DFT results

DFT (PBE) gives CdHgIn2Al2O8 (space group Pm) ((001) in-plane biaxial strain of -2.4%) a V/N of 12.4 Å³ per atom.
PBE+D3(BJ) gives CdI2-type magnesium dibromide ((0001) in-plane biaxial strain of -0.5%) a V/N of 26.1 Å³ per atom.
DFT (r2SCAN) predicts that h-scandium mononitride (space group P6_3/mmc) has a static k value of 26.0. As measured, ScN (Fm-3m) has a static permittivity of 29.5 (film, spectroscopic ellipsometry).
DFT (PBE) gives TiNbRu2 (space group Fm-3m) (at a pressure of 5 GPa) (remark: without LO-TO splitting) a highest phonon wavenumber at q = 0 (without LO–TO splitting) of 225 1/cm.